{"compound": "HfAlNbN3", "space_group": "P-3m1, no. 164", "system": "P-3m1 atomic arrangement with 0% mixed pairs", "method": "r2SCAN", "N(E) within ~0.4 eV of E_F [states/eV per atom]": 0.258, "energy relative to the P3m1 ordering [meV atom⁻¹]": -8.833}
{"compound": "TaRuP", "space_group": "Pnma", "method": "r2SCAN", "N(E) within ~0.4 eV of E_F [states/eV per atom]": 0.302}
{"compound": "Mo2InGaO8", "space_group": "Imm2, no. 44", "system": "pressure: 5 GPa", "method": "LAK", "N(E) within ~0.4 eV of E_F [states/eV per atom]": 0.202, "spin polarization near the Fermi level [%]": 92.14, "maximum local spin moment [μB]": 1.274}
{"compound": "NbWMn4", "space_group": "P-3m1, no. 164", "method": "PBEsol", "N(E) within ~0.4 eV of E_F [states/eV per atom]": 1.369, "G_H [GPa]": 101.5, "E_Hill [GPa]": 273.1, "elastic stiffness constant C11 [GPa]": 436.3, "elastic stiffness constant C12 [GPa]": 239.5, "elastic stiffness constant C13 [GPa]": 210.5}
{"compound": "BaSb4O6", "space_group": "P4/mmm, no. 123", "method": "vdW-DF3-opt2", "N(E) within ~0.4 eV of E_F [states/eV per atom]": 0.145}
{"compound": "Ru4Rh2NiAl7", "space_group": "C2/m", "method": "r2SCAN+SOC", "N(E) within ~0.4 eV of E_F [states/eV per atom]": 0.290}
{"compound": "ZrTi2SnS8", "space_group": "C2/m, no. 12", "system": "shear strain of +4.5% between the [010] and [001] directions", "method": "PBEsol", "N(E) within ~0.4 eV of E_F [states/eV per atom]": 0.216, "energy difference ΔE with respect to the unstrained lattice [meV atom⁻¹]": 2.388, "τ [GPa]": 0.802}
{"compound": "Ga2Al6N4Sb3As", "space_group": "Cm, no. 8", "system": "uniaxially strained by +4.5% along [010]", "method": "mBEEF", "N(E) within ~0.4 eV of E_F [states/eV per atom]": 0.168}
{"compound": "Sr3Zn6Sn3PbGe2", "space_group": "Fmm2, no. 42", "system": "keeping the Sr3Zn6Ga3PbGe2 lattice", "method": "r2SCAN", "N(E) within ~0.4 eV of E_F [states/eV per atom]": 0.270}
{"compound": "UPb3", "space_group": "P4/mmm", "method": "TM", "N(E) within ~0.4 eV of E_F [states/eV per atom]": 1.925, "maximum local spin moment [μB]": 2.460, "observed": "UPb3 (Pm-3m): ordered moment = 1.7 μB (polycrystal, for U, 4.2 K, powder neutron diffraction)"}
{"compound": "HfZr3STe7", "space_group": "P3m1, no. 156", "system": "pressure: 3 GPa", "method": "LDA", "N(E) within ~0.4 eV of E_F [states/eV per atom]": 0.342}
{"compound": "Ag2ZnAlTe4", "space_group": "Aem2, no. 39", "method": "HSE06", "N(E) within ~0.4 eV of E_F [states/eV per atom]": 0.371}
{"compound": "LaCo2P", "space_group": "Cmmm, no. 65", "system": "treated as non-magnetic", "method": "GAM", "N(E) within ~0.4 eV of E_F [states/eV per atom]": 0.898}
{"compound": "CoPt2", "space_group": "Immm, no. 71", "system": "up-down-up-down spin configuration", "method": "LDA", "N(E) within ~0.4 eV of E_F [states/eV per atom]": 1.408, "maximum local spin moment [μB]": 1.744, "ΔE with respect to the parallel-spin start [meV per Co atom]": 49.12}
{"compound": "W2Sn3S3Se7", "space_group": "P3m1, no. 156", "method": "MS-B86bl", "N(E) within ~0.4 eV of E_F [states/eV per atom]": 0.264}
{"compound": "Ni5Al3", "space_group": "P3m1", "system": "spins ferromagnetic", "method": "optPBE-vdW", "N(E) within ~0.4 eV of E_F [states/eV per atom]": 1.019, "spin polarization near the Fermi level [%]": -33.26, "maximum local spin moment [μB]": 0.595}
{"compound": "Ge5Si4C3", "space_group": "Pm, no. 6", "system": "shear strain of +1.8% between the [001] and [010] directions", "method": "MS2", "N(E) within ~0.4 eV of E_F [states/eV per atom]": 0.061}
{"compound": "Co6NbSi4", "space_group": "P-6m2", "method": "r2SCAN", "N(E) within ~0.4 eV of E_F [states/eV per atom]": 0.746}
{"compound": "Nb3Mo2VC2N4", "space_group": "Cm, no. 8", "method": "r2SCAN", "N(E) within ~0.4 eV of E_F [states/eV per atom]": 0.391}
{"compound": "Mn7Pd9", "space_group": "I4/mmm", "method": "r2SCAN", "remark": "not the ground state", "N(E) within ~0.4 eV of E_F [states/eV per atom]": 0.311, "spin polarization near the Fermi level [%]": -18.56, "maximum local spin moment [μB]": 4.138}
{"compound": "Ir2RhCu21", "space_group": "P2/m", "method": "r2SCAN", "N(E) within ~0.4 eV of E_F [states/eV per atom]": 0.474}
{"compound": "ZrNbC", "space_group": "P-3m1, no. 164", "system": "pressure: 10 GPa", "method": "r2SCAN+rVV10", "N(E) within ~0.4 eV of E_F [states/eV per atom]": 0.635}
{"compound": "W2Pt2AlCu", "space_group": "P21/m", "system": "-3% biaxial strain in the (001) plane, other dimensions held", "method": "PBEsol", "N(E) within ~0.4 eV of E_F [states/eV per atom]": 0.477, "energy difference ΔE with respect to the unstrained lattice [meV atom⁻¹]": 49.42, "mean in-plane stress σ_∥ (positive = tensile) [GPa]": -19.74}
{"compound": "W2Ir3Ru3", "space_group": "P-3m1, no. 164", "system": "keeping the Nb2Ir3Ru3 lattice", "method": "r2SCAN", "N(E) within ~0.4 eV of E_F [states/eV per atom]": 0.541, "G_H [GPa]": 194.6, "E_Hill [GPa]": 482.9, "elastic stiffness constant C11 [GPa]": 586.2, "elastic stiffness constant C12 [GPa]": 174.5, "elastic stiffness constant C13 [GPa]": 160.9}